Simulation summary

Within DFT (r2SCAN), BaZrAl8 (C2/m) (+3.6% uniaxial strain along [010], other dimensions held) (remark: doubtful) is found to have a strain energy per atom of 8.441 meV per atom. Fe6 Ge2 O9 Pt1 (I-42m) was studied in PBE+U, where its magnetic moment per atom equals 0.00 Bohr magnetons per atom. Within DFT (PBE), LiPtF₆ (lithium platinum fluoride) (R-3) (+1.5% (0001) biaxial strain) is found to have a mean density of states in a window of roughly ±0.2 eV centred on EF of 0.985 states/eV per atom, a strain energy per atom of 0.732 meV per atom and an avg. in-plane stress (+ = tension) of 0.483 GPa. ordered In₀.₅Ga₁.₅O₃ (R3) (+2.4% (0001) biaxial strain) was studied in PET-OMat-S (machine-learned potential), where its strain energy per atom equals 14.22 meV per atom and its avg. in-plane stress (+ = tension) equals 8.480 GPa. titanium monoantimonide (Fm-3m) was studied in DFT (r2SCAN), where its mean density of states in a window of roughly ±0.2 eV centred on EF equals 1.042 states/eV per atom, its mean magnitude of the group velocity on the Fermi surface equals 3.619 10⁵ m/s and its energy difference ΔE with respect to the P63/mmc phase equals 185.5 meV per atom. Within MACE-MPA-0 (machine-learned potential), ordered Mg₀.₅Cd₀.₂₅Zn₀.₂₅O (P4mm) (+1.6% uniaxial strain parallel to [110]) is found to have a lowest Γ-point phonon frequency excluding acoustic modes (imaginary reported as negative) of 81.36 cm-1. Within DFT (r2SCAN), CoNi3Al4 (Pm) (remark: doubtful: it includes the strain energy of another functional's geometry) is found to have a ΔHf of -0.53 eV atom⁻¹. Within RPBE, rutile SnO2 (P42/mnm) (+3% biaxial strain in the (001) plane) (remark: without LO-TO splitting) is found to have a highest Γ-point phonon frequency of 653 cm-1. As measured, unstrained SnO2 (rutile, P42/mnm) has a highest zone-centre phonon of 779.5 cm⁻¹ (powder, 80 K, Raman spectroscopy).